Calculated properties

Q: What does PET-OMAD-S+D3(BJ) (machine-learned potential) give for monoclinic Ga$_4$In$_2$P$_5$As (Cm, No. 8)?
A: The modulus of rigidity (Hill average) is 36.49 GPa, the Hill Young's modulus E$_H$ is 94.34 GPa, the Poisson's ratio from the Hill-averaged bulk and shear moduli is 0.293, the H$_V$ (empirical estimate) is 5.511 GPa, the aggregate compressional wave velocity V$_P$ is 5.128 km/s and the S-wave velocity of the polycrystalline material is 2.777 km/s.

Task: estimate the revPBE result for tetragonal Li$_3$AgH$_8$N$_4$ (I$\bar{4}$, No. 82) (-3% equibiaxial strain in (001)) (remark: doubtful).
Answer: harmonic mean of the directional hole effective masses 2.564 mₑ

Q: What does PBE give for orthorhombic HgMn$_2$Ge (Pmmm, No. 47) (remark: without LO-TO splitting)?
A: The highest optical phonon frequency at Γ is 219 1/cm.

Task: estimate the PBE+U result for LiLaVO4 (P4/nmm).
Answer: enthalpy of formation -2.9 eV per atom

Task: estimate the LDA result for trigonal ReW$_3$SSe$_7$ (P3m1, No. 156).
Answer: density of states within about 0.4 eV of the Fermi energy 0.253 states/eV per atom

Task: estimate the r2SCAN result for tetragonal Ba$_6$SiGeO$_{10}$ (I$\bar{4}$2m, No. 121).
Answer: CBM effective mass 0.58 mₑ

Task: estimate the PBE+D3(BJ) result for monoclinic BiSb$_3$Se$_4$Te$_2$ (Pm, No. 6) ((001) biaxial strain, ε$_∥$ = +2.4%, ε$_⊥$ = 0).
Answer: strain-induced change in total energy 9.567 meV per atom and average in-plane stress (tensile positive) 2.287 GPa

Task: estimate the PBE result for rhombohedral YRbS$_2$ (R$\bar{3}$m, No. 166).
Answer: CBM effective mass 0.58 mₑ

Q: What does LDA give for rhombohedral Hg$_4$CdSeTe$_4$ (R$\bar{3}$m, No. 166) (remark: doubtful)?
A: The density of states within about 0.2 eV of the Fermi energy is 0.493 states/eV per atom.

Q: What does PBE give for hexagonal LiCl (P6$_3$mc, No. 186) (remark: without LO-TO splitting)?
A: The highest optical phonon frequency at Γ is 358 1/cm.
In experiments on LiCl (Fm-3m), the highest zone-centre phonon is 201 cm⁻¹ (film, far-infrared transmission).

Q: What does LDA give for trigonal Zn$_3$MgO$_4$ (P3m1, No. 156) (uniaxial strain ε = -0.8% along [1$\bar{1}$00])?
A: The average Poisson strain is 0.297 %.

Task: estimate the PBE result for cubic CdLi$_3$ (Fm$\bar{3}$m, No. 225).
Answer: cell volume per atom 18 Å3/atom

Q: What does PBE give for monoclinic SnGe$_4$SeTe$_4$ (Cm, No. 8) (+1% equibiaxial strain in (010))?
A: The harmonic mean of the directional hole effective masses is 0.231 mₑ.

Q: What does EAM (force field) give for hexagonal AlCu (P$\bar{6}$m2, No. 187) (remark: doubtful: it relaxed to a cell whose proportions differ from the given one's by over 8%)?
A: The cell volume per atom is 14 Å3/atom.
In experiments on AlCu (C2/m), the volume is 14.03 Å³/atom (diffraction).

Q: What does LDA give for trigonal ZnCdSSe (P3m1, No. 156) (-1% equibiaxial strain in (0001))?
A: The strain-induced change in total energy is 1.874 meV per atom and the average in-plane stress (tensile positive) is -1.223 GPa.

Q: What does PBEsol give for cubic LaB$_6$ (Pm$\bar{3}$m, No. 221) ((001) biaxial strain, ε$_∥$ = +3%, ε$_⊥$ = 0)?
A: The mean nearest-neighbour distance is 1.889 Å, the shortest bond length from B to its first coordination sphere is 1.653 Å and the longest B bond length in the first coordination shell is 1.801 Å.

Q: What does PBE give for rhombohedral NiCo$_2$Ru$_2$Si$_{10}$ (R3m, No. 160) (+1.5% [0001] uniaxial strain, lateral dimensions fixed)?
A: The density of states within about 0.4 eV of the Fermi energy is 0.361 states/eV per atom, the strain-induced change in total energy is 2.709 meV per atom and the σ (uniaxial, tension positive) is 4.224 GPa.

Task: estimate the PBEsol result for NiSi (Pmmn).
Answer: cell volume per atom 11 Å3/atom
Measurements on NiSi (Pnma) find a volume of 12.09 Å³/atom (diffraction).

Task: estimate the PBEsol result for rhombohedral PbSiGe$_2$ (R3m, No. 160).
Answer: cell volume per atom 26 Å3/atom

Q: What does PBEsol give for In2Ga3Al3N8 (Pm)?
A: The harmonic mean of the directional hole effective masses is 0.599 mₑ.

Q: What does PBEsol give for cubic Au (Im$\bar{3}$m, No. 229) (remark: doubtful)?
A: The mean nearest-neighbour distance is 2.809 Å and the average Au-site bond length (8 nearest neighbors) is 2.809 Å.

Q: What does r²SCAN+rVV10 give for Sn2SSe (R-3m)?
A: The minimum optical phonon frequency ω$_{min}$ at the Γ point (imaginary modes negative) is -53.88 1/cm.

Task: estimate the RPBE result for orthorhombic TiSi (Cmmm, No. 65) (remark: without LO-TO splitting).
Answer: highest optical phonon frequency at Γ 344 1/cm

Task: estimate the MACE-MPA-0 (machine-learned potential) result for rhombohedral MgB$_2$ZrO$_6$ (R$\bar{3}$, No. 148).
Answer: bulk modulus K 131 GPa

Task: estimate the MACE-MPA-0 (machine-learned potential) result for rhombohedral ZrMnO$_3$ (R3c, No. 161) (remark: not the ground state).
Answer: single-crystal elastic constant C44 55.02 GPa, highest Γ-point phonon frequency of the simulation cell 691.4 1/cm, Poisson's ratio from the Hill-averaged bulk and shear moduli 0.341, aggregate compressional wave velocity V$_P$ 6.952 km/s, S-wave velocity of the polycrystalline material 3.416 km/s and Debye temperature (elastic) 485.0 K

Q: What does WC give for tetragonal MoW$_3$Ge$_3$Si$_5$ (P4mm, No. 99) ((001) biaxial strain, ε$_∥$ = +2.4%, ε$_⊥$ = 0)?
A: The theoretical energy gap is 0.0 eV.

Task: estimate the r2SCAN result for monoclinic HfZrSiPd (Pm, No. 6).
Answer: density of states within about 0.2 eV of the Fermi energy 0.681 states/eV per atom

Task: estimate the HSEsol result for rhombohedral TiBaO$_3$ (R3m, No. 160).
Answer: theoretical energy gap 3.8 eV
When TiBaO3 (tetragonal, P4mm) is measured, the band gap is 3.3 eV.

Q: What does MACE-MPA-0 (machine-learned potential) give for perovskite ZnKF$_3$?
A: The highest Γ-point phonon frequency of the simulation cell is 486.0 1/cm.

Q: What does vdW-DF-cx give for rhombohedral Ge$_2$BiSbTe$_5$ (R3m, No. 160)?
A: The enthalpy of formation is -0.1 eV per atom.

Task: estimate the PBEsol result for rhombohedral Ga$_3$AlO$_6$ (R3, No. 146) ((10$\bar{1}$0) biaxial strain, ε$_∥$ = +1.6%, ε$_⊥$ = 0) (remark: doubtful).
Answer: harmonic mean of the directional hole effective masses 1.409 mₑ

Task: estimate the PBE result for tetragonal Zn$_2$BaB$_2$ (I4/mmm, No. 139).
Answer: bulk modulus K 62 GPa